Computed values

Within r2SCAN+rVV10, the lead bismuth selenide Pb2Bi7Se (space group R3m) is found to have a mean interband contribution to Im ε between 800 and 2500 nm of 63.2, a ⟨σ_abs⟩/V over the 700–1350 nm band for a small sphere in H₂O of 2.3 μm² per μm³ and a ⟨σ_abs⟩/V over the 400–700 nm band for a small sphere in H₂O of 10.8 μm² per μm³.

CaLaH3F2 (space group P-4m2) was studied in DFT (PBEsol), where its formation energy equals -1.96 eV/atom.

Measurements on Bi2O3 (P-421c) find a volume of 16.88 Å³/atom (diffraction). the bismuth oxide Bi2O3 (space group Pbca) was studied in DFT (PBEsol), where its V/N equals 17.7 Å³ per atom.

Experimentally, Na2PtO2 (Immm) has a volume of 13.71 Å³/atom (diffraction). Within r2SCAN meta-GGA, the sodium platinum oxide Na2PtO2 (space group Immm) is found to have a V/N of 13.5 Å³ per atom.

Within r2SCAN, quasi-harmonic to first order, the calcium gallium arsenide CaGa4As4 (space group P-3m1) is found to have a r2SCAN-calculated average linear thermal expansivity at T = 300 K of 9.1 ×10⁻⁶ K⁻¹, a mean α_L (r²SCAN, 300–1000 K) of 9.6 ×10⁻⁶ K⁻¹, a Grüneisen γ (300 K, r²SCAN) of 1.04 and an α_V B_T (300 K, r²SCAN) of 1.76 MPa/K.

The (310) surface plane of Zr5Mo intermetallic (space group C2/m) was studied in r2SCAN meta-GGA, where its work function Φ equals 3.87 eV.

the copper selenide Cu3Se4 (space group Amm2) was studied in r2SCAN+rVV10, for the best-conducting or the mean polarisation (remark: above a zero of ε1 at 1.56 eV that is too damped to count), where its lowest plasmon energy (best-conducting or mean polarization) equals 18.59 eV.

Within Boltzmann equation in r2SCAN, NaAg5Si3O9 (space group P21/c) (temperature: 300) is found to have a mean fractional phonon linewidth ⟨Γ/ω⟩ at T = 300 K from r²SCAN of 7.7 % and a relative coherence contribution to the lattice thermal conductivity at 300 K (r2SCAN) of 72 %.

Within Boltzmann equation in the hybrid HSE06, YSi8O (space group R-3m) (temperature: 300) is found to have an average κ_L at 300 K (HSE06, BTE) of 30.88 W/(m·K), a lattice thermal conductivity along the least conductive direction at 300 K (BTE, HSE06) of 13.48 W/(m·K), an anisotropy factor κ_lat(max)/κ_lat(min) at T = 300 K from the BTE with the HSE06 hybrid functional of 2.94, a mean frequency-normalised phonon linewidth at 300 K from HSE06 Boltzmann transport of 0.60 % and a HSE06 BTE fraction of phonon thermal conductivity arising from intermode tunneling at 300 K of 1.46 %.

Within r2SCAN+rVV10, the sodium bismuth selenide Na3BiSe3 (space group I-43m) is found to have a V/N of 29.9 Å³ per atom.

The (110) surface plane of chromium silicide Cr3Si4 (space group I4/mmm) (non-spin-polarized) was studied in r2SCAN meta-GGA, where its surface energy γ equals 1.93 J/m^2.

As measured, BP (F-43m) has a band gap of 2.0 eV (zinc blende). zinc-blende BP was studied in HSE06 hybrid DFT, where its calculated bandgap equals 1.95 eV.